Formula, Symmetry, Theory, Unit-cell parameter a [Å], Unit cell dimension c [Å], observed
AgInP2Se6, P-31c, r2SCAN+D3(BJ), 6.489, 13.39, "a = 6.483, c = 13.33 Å (diffraction)"
tetragonal CuMnTe2, No. 115, r2SCAN, 4.278, 6.060, -